First-principles data

According to r2SCAN+D3(BJ), chalcopyrite silver selenogallate has a volume of 24.5 Å³/atom. Experiment gives AgGaSe2 (I-42d) a volume of 24.26 Å³/atom (diffraction).
At the DFT-r2SCAN level, KBaSb in P63/mmc shows a hole mass (harmonic mean over directions) of 0.199 m_e, a shear modulus (Hill average) of 13.24 GPa, a Young's modulus (Hill average) of 33.33 GPa, an elastic constant C11 of 48.92 GPa and an elastic constant C12 of 29.21 GPa.